First-principles data

Formula	Space group	Case	Functional	Remark	ΔHf [eV per atom]	experimental value
HoVO4	I41/amd	-	optB88-vdW	-	-3.31	-
YAG (Y3Al5O12)	No. 230	-	PBE+D3	-	-3.34	formation enthalpy = -7177 kJ/mol (298 K, calorimetry)
SmAlO3	Pnma	-	revPBE	-	-3.07	formation enthalpy = -1790 kJ/mol (perovskite, 298 K)
La2Hf2O7 pyrochlore	-	-	revPBE	-	-3.37	-
empressite (AgTe)	-	-	vdW-DF2	it relaxed far from the starting structure	-0.05	-
cubic Co3O4	-	-	optB88-vdW	-	-1.28	formation enthalpy = -891 kJ/mol
galaxite (MnAl2O4)	-	-	r2SCAN meta-GGA	-	-2.93	formation enthalpy = -2100 kJ/mol (298 K, thermochemical tables)
ferruccite (NaBF4)	Cmcm	-	r2SCAN meta-GGA	-	-3.18	formation enthalpy = -1843.5 kJ/mol (298 K)
tetragonal CsAuI3 perovskite	-	-	DFT (PBE)	-	-0.73	-
orthorhombic Ba3Ho2P4S16	No. 60	-	MS2	-	-1.30	-
C14 ZrAl2	P63/mmc	on the r2SCAN structure	RPA	from hcp Zr	-0.57	formation enthalpy = -147 kJ/mol (give or take 0.024, at 298 K, from a review of thermodynamic studies)
CoP3	Im-3	-	r2SCAN meta-GGA	-	-0.50	formation enthalpy = -65 kcal/mol (298 K)
tetragonal Mn3Ta2O8	No. 88	-	r2SCAN+rVV10	-	-2.62	-
tetragonal PdPb2	No. 140	-	vdW-DF3-opt2	-	-0.19	-
AlVTe2O8	P21/c	-	r2SCAN+rVV10	-	-2.02	-
spinel CdCr2S4	-	-	HSEsol	-	-1.03	-
MoPt2-type VPt2	-	-	r2SCAN meta-GGA	-	-0.61	formation enthalpy = -111.6 kJ/mol (direct synthesis calorimetry at 1473 K)
YbAs	Fm-3m	-	OFR2	-	-1.31	formation enthalpy = -61.8 kcal/mol (NaCl structure)
orthorhombic Th2S3	No. 62	-	SCAN	-	-2.19	formation enthalpy = -2.272 eV/atom (298 K)
trigonal RbFeMo2O8	No. 164	-	r2SCAN+D3	D3 may have made this false	-2.08	-
chalcostibite CuSbS2	-	-	r2SCAN meta-GGA	-	-0.32	formation enthalpy = -126.9 kJ/mol, or -0.3288 eV/atom (powder, 298 K, EMF with a Cu+ solid electrolyte)
tetragonal Cs2PdSe8	No. 142	-	optB88-vdW	-	-0.51	-
Zn2P2S6	C2/m	-	PBE0	-	-0.52	-
rock-salt NdN	-	-	vdW-DF2	-	-1.48	formation enthalpy = -327 kJ/mol (rock salt)